First-principles data

With HSE06 hybrid DFT, we obtain for the $\mathrm{Zn_{i}}$ (q = 0) defect in cubic ordered ZnS$_{0.25}$Se$_{0.75}$ in P$\bar{4}$3m, cubic (32-atom cell, chemical potentials of the pure elements) (remark: doubtful: it includes the strain energy of another functional's geometry) an E$_{f}$ of 3.6 eV. With HISS, we obtain for a (0001) slab of hexagonal Ba$_{3}$Sr$_{3}$Ca in P6$_{3}$/m, hexagonal (13.7 Å thick layer) an electron work function of 2.6 eV. With CAM-B3LYP, we obtain for Ca2SiSe4 in Cmmm a computed band gap of 3.5 eV. Calculations on hexagonal AsSeCl in P6$_{3}$mc, hexagonal with rVV10 (remark: without LO-TO splitting) yield a highest Γ-point phonon frequency of 273 cm-1. With mBJ, we obtain for Ge substituting for N (site 2 of 2) in orthorhombic MgSiN2 in Pna21 (1 in 16) a net magnetic moment of the simulation cell (spin only) of 1 μ_B and a maximum site-projected spin moment of 0.387 μ_B. With r2SCAN meta-GGA, we obtain for the $\mathrm{V_{Mg}}$ (q = 0) defect (12-fold site) in monoclinic SrMg$_{8}$Zn$_{4}$ in C2/m, monoclinic (26 atoms per supercell) a density of states within about 0.4 eV of the Fermi energy of 0.382 states/eV per atom. Calculations on a (100) slab of orthorhombic CrAsTe in Pca2$_{1}$, orthorhombic (9.4 Å thick layer) with HSE12 yield an ionization potential of 5.4 eV. Calculations on a (11$\bar{2}$0) slab of trigonal ordered Hg$_{0.25}$Zn$_{0.75}$Se in P3m1, trigonal (4.1 Å thick layer) with HISS yield an ionization potential of 6.8 eV. Calculations on cubic NbFeIrAl in F$\bar{4}$3m, cubic with PET-OMat-S (machine-learned potential) yield a volume per atom of 14 Å^3/atom. Calculations on the (100) surface of SrRhNiGa2 in I-4m2 (4.1 Å film) with r2SCAN meta-GGA yield an electron work function of 3.5 eV. Calculations on a neutral N interstitial in YHf2Zr3N6 in P-1 (36-atom cell) with r2SCAN meta-GGA yield a maximum host-atom displacement of 0.676 Å. Calculations on the (11-20) surface of Ru2Co3Ni in P3m1 (3.9 Å film) with r2SCAN meta-GGA yield a density of states within about 0.2 eV of the Fermi energy of 1.000 states/eV per atom, a spin polarization around the Fermi energy of -34.35 % and a maximum site-projected spin moment of 2.083 μ_B. Calculations on Sc3Ir2Cu in P4/mmm with r2SCAN meta-GGA yield a unit-cell parameter a of 3.162 Å, a lattice parameter c of 10.04 Å, a theoretical density of 9.640 g/cm3, a mean nearest-neighbor separation of 2.780 Å and a shortest interatomic distance of 2.767 Å. Calculations on monoclinic Pb$_{2}$Ti$_{4}$O$_{9}$ClF in Cm, monoclinic with SevenNet-0 (machine-learned potential) yield a shear modulus (VRH average) of 34.34 GPa, a VRH-averaged elastic modulus E of 91.71 GPa, a frequency of the highest optical mode at Γ in the computed cell of 833.7 cm-1, a Hill-averaged Poisson ratio of 0.336, a longitudinal wave velocity of the polycrystalline aggregate of 5.002 km s⁻¹ and a v$_{t}$ (polycrystal) of 2.488 km s⁻¹. Calculations on the (10-10) surface of V2Fe3Si in P63/mmc (12.0 Å film) with DFT (PBEsol) (remark: doubtful) yield a magnetic moment of 0.7 Bohr magnetons per atom. With r2SCAN+D3(BJ), we obtain for a nanosheet of hexagonal TiTe$_{2}$ in P6$_{3}$mc, hexagonal (4L) a cleaving energy of 0.4 J/m2. Calculations on SrTiF6 in Fm-3m with optB88-vdW yield a computed E$_{g}$^dir of 4.971 eV. With MACE-MPA-0 (machine-learned potential), we obtain for a (100) slab of tetragonal Ag$_{2}$AlBSe$_{4}$ in I$\bar{4}$, tetragonal (11.5 Å thick layer) a surface energy σ of 0.5 J/m2. With HSE06 hybrid DFT, we obtain for Cs2Tl3I2Br3 in C2/m a ΔH$_{mix}$ relative to Cs$_{2}$Tl$_{3}$I$_{5}$ (C2/m) and Cs$_{2}$Tl$_{3}$Br$_{5}$ (C2/m) of 7.835 meV per atom. Calculations on CdSiPAs in Cc with HSE12s yield a computed widest DOS gap near the Fermi level E$_{F}$ of 1.794 eV and a computed ε(lowest unoccupied) − ε(highest occupied) of 1.794 eV. With MS1, we obtain for a (010) slab of monoclinic ScAu$_{5}$ in C2/m, monoclinic (6.1 Å thick layer) (remark: doubtful: it includes the strain energy of another functional's geometry) a surface energy σ of 1.2 J/m2. With mBJ, we obtain for Hf substituting for In in AgInSiSe4 in I-4 (1 in 5) a net magnetic moment of the simulation cell (spin only) of 1 μ_B and a maximum site-projected spin moment of 0.531 μ_B. With MS0, we obtain for In2Al2N3As in Pm a density of states within about 0.4 eV of the Fermi energy of 0.098 states/eV per atom. With r2SCAN meta-GGA, we obtain for a (010) slab of monoclinic ordered Si$_{0.5}$Ge$_{0.5}$ in Cm, monoclinic (H-terminated 7.9 Å slab) an electron affinity of 3.3 eV. Calculations on the $\mathrm{Cd_{Mg}}$ defect in hexagonal MgYAu$_{2}$ in P6$_{3}$/mmc, hexagonal (substituted fraction x = 1/8) with mBEEF (remark: doubtful: it includes the strain energy of another functional's geometry) yield an energy of substitution of 0.6 eV. Calculations on monoclinic Y$_{2}$OS$_{2}$ in P2$_{1}$/c, monoclinic with SevenNet-0 (machine-learned potential) yield a volume per atom of 20 Å^3/atom. As measured, Y2OS2 (P21/c) has a volume of 19.20 Å³/atom (293 K, diffraction). With DFT (PBEsol), we obtain for tetragonal ZrCr$_{2}$Al$_{4}$ in I4/mmm, tetragonal a density of states within about 0.2 eV of the Fermi energy of 0.787 states/eV per atom, a shear modulus (VRH average) of 87.81 GPa, a VRH-averaged elastic modulus E of 219.7 GPa, an elastic constant C$_{11}$ of 250.9 GPa, an elastic constant C$_{12}$ of 131.3 GPa and an elastic constant C$_{13}$ of 57.57 GPa. With DFT (PBEsol), we obtain for tetragonal ordered KI$_{0.5}$Cl$_{0.5}$ in P4/mmm, tetragonal a bulk modulus of 15 GPa. Calculations on a (110) slab of tetragonal Hf$_{5}$CN$_{4}$ in I4/mmm, tetragonal (9.0 Å thick layer) with DFT-LDA (remark: doubtful: it includes the strain energy of another functional's geometry) yield a surface energy σ of 2.1 J/m2. With HSE06 hybrid DFT, we obtain for tetragonal YAu$_{4}$Sn in P4/mmm, tetragonal a density of states within about 0.4 eV of the Fermi energy of 0.302 states/eV per atom. Calculations on orthorhombic Cd$_{5}$ZnS$_{4}$Se$_{2}$ in Pmm2, orthorhombic with HSE06 hybrid DFT yield a computed widest DOS gap near the Fermi level E$_{F}$ of 1.927 eV and a computed ε(lowest unoccupied) − ε(highest occupied) of 1.927 eV. With r2SCAN meta-GGA, we obtain for monoclinic Y$_{6}$AsBi$_{4}$Sb in C2, monoclinic a volume per atom of 30 Å^3/atom.